First-principles data

According to HSEsol, trigonal CrMoP2 [#164] (1 + 1 superlattice) has an atomic volume of 12.7 Å^3/atom. According to PBEsol, cubic NbCoSi [#216] has an atomic volume of 14.4 Å^3/atom. According to PET-OMat-S (machine-learned potential), tetragonal MoWIrCo [#123] (1 + 1 superlattice) has an atomic volume of 14.1 Å^3/atom. According to HSE06, orthorhombic ordered Zr0.5Ti0.5O2 [#51] (2 + 2 superlattice) has an atomic volume of 12.8 Å^3/atom. At the PET-OMat-S (machine-learned potential) level, Ni4In3Sn3 [P2/c] (2 + 2 superlattice) shows an atomic volume of 18.6 Å^3/atom. At the rigid-ion Morse (force field) level, rhombohedral MgZrO3 [#161] shows an atomic volume of 11.7 Å^3/atom. At the r2SCAN level, tetragonal Co3Ni [#123] shows an atomic volume of 10.7 Å^3/atom. At the SG4 level, tetragonal BaCdSb2 [#129] shows an atomic volume of 30.4 Å^3/atom. According to r2SCAN, Sc4AuCuAgCd [R3m] (1 + 1 superlattice) has an atomic volume of 19.5 Å^3/atom. At the HSE06 level, monoclinic WIr2 [#12] shows an atomic volume of 14.5 Å^3/atom. Experiment gives SrTiO3 (Pm-3m) a volume of 11.85 Å³/atom (diffraction). According to rigid-ion Morse (force field), cubic perovskite SrTiO3 has an atomic volume of 12.1 Å^3/atom. At the r²SCAN+rVV10 level, orthorhombic SnPbO2 [#31] (2 + 2 superlattice) shows an atomic volume of 18.8 Å^3/atom. At the r2SCAN level, Tl2Ag2SeS [P4mm] (1 + 1 superlattice) shows an atomic volume of 24.9 Å^3/atom. At the PET-OMat-S (machine-learned potential) level, WSiO4 [I41md] shows an atomic volume of 10.2 Å^3/atom. At the rev-vdW-DF2 level, hexagonal ordered Hf0.5Ti0.5S2 [#187] (1 + 1 superlattice) shows an atomic volume of 20.5 Å^3/atom. When AgGaS2 (I-42d) is measured, the volume is 21.30 Å³/atom (diffraction). According to PET-OMat-S (machine-learned potential), trigonal AgGaS2 [#156] has an atomic volume of 19.5 Å^3/atom.